Calculated properties

We ran r²SCAN on AgGaTe2 [P41212] and found that its mean atomic volume is 32 Å³ per atom. In the lab, AgGaTe2 (I-42d) shows a volume of 29.51 Å³/atom (diffraction). When Zr3Pd2Si3 [Cmcm] is calculated with GGA-PBE, the mean atomic volume is 17 Å³ per atom. We ran r²SCAN+U on Cs3CoO4 [Pmma] and found that its mean atomic volume is 24 Å³ per atom. We ran r²SCAN+rVV10 on Cs4HgBi2 [P-3m1] and found that its mean atomic volume is 49 Å³ per atom. When ZnBeK<sub>2</sub>P<sub>2</sub> [P-6m2] is calculated with r²SCAN+rVV10, the mean atomic volume is 22 Å³ per atom. When CoNaF<sub>3</sub> [Cc] is calculated with GGA-PBE, the mean atomic volume is 19 Å³ per atom. Measurements on CoNaF3 (Pnma) find a volume of 11.83 Å³/atom (293 K, diffraction). We ran r²SCAN on LiBaSb [F-43m] and found that its mean atomic volume is 39 Å³ per atom. Experiment gives LiBaSb (P63/mmc) a volume of 31.22 Å³/atom (293 K, diffraction). When VOF [P213] is calculated with r²SCAN+rVV10, the mean atomic volume is 10 Å³ per atom. When YTeCl [P4/nmm] is calculated with r²SCAN+rVV10, the mean atomic volume is 25 Å³ per atom. We ran r²SCAN on CrK<sub>2</sub>F<sub>4</sub> [I4/mmm] and found that its mean atomic volume is 16 Å³ per atom. We ran r²SCAN+U on Mn<sub>2</sub>CsO<sub>3</sub> [C222<sub>1</sub>] and found that its mean atomic volume is 20 Å³ per atom. We ran GGA-PBE on AgBaTeF [P4/nmm] and found that its mean atomic volume is 26 Å³ per atom. We ran GGA-PBEsol on M-fergusonite NbLuO<sub>4</sub> and found that its mean atomic volume is 12 Å³ per atom. When WOsLiO<sub>6</sub> [P4<sub>2</sub>nm] is calculated with r²SCAN, the mean atomic volume is 11 Å³ per atom. When Nb2Te2I3Cl3 [P-1] is calculated with r²SCAN+D4, the mean atomic volume is 33 Å³ per atom. We ran r²SCAN+D3 on Br [I4/mmm] and found that its mean atomic volume is 28 Å³ per atom. When Br (Cmce) is measured, the volume is 31.89 Å³/atom (5 K, diffraction). When NiYbGe [Pnma] is calculated with r²SCAN, the mean atomic volume is 17 Å³ per atom. When minrecordite CaZnC<sub>2</sub>O<sub>6</sub> is calculated with r²SCAN+rVV10, the mean atomic volume is 11 Å³ per atom. When MnK<sub>2</sub>F<sub>5</sub> [C2/m] is calculated with r²SCAN+U+rVV10, the mean atomic volume is 18 Å³ per atom. We ran r²SCAN on Sn<sub>2</sub>Mn<sub>4</sub>Th [P4<sub>2</sub>/mnm] and found that its mean atomic volume is 20 Å³ per atom. We ran HSE on CoKO<sub>2</sub> [I-42d] and found that its mean atomic volume is 15 Å³ per atom. Measurements on CoKO2 (P4/nmm) find a volume of 14.36 Å³/atom (diffraction). We ran GGA-PBE on MnS<sub>2</sub> [P-4m2] and found that its mean atomic volume is 24 Å³ per atom. In the lab, MnS2 (Pa-3) shows a volume of 18.76 Å³/atom (diffraction). We ran GGA-PBE on Li<sub>5</sub>Cu<sub>2</sub>O<sub>12</sub> [P2/m] and found that its mean atomic volume is 11 Å³ per atom. We ran r²SCAN on ReW<sub>4</sub>Si<sub>3</sub> [I4/mcm] and found that its mean atomic volume is 14 Å³ per atom.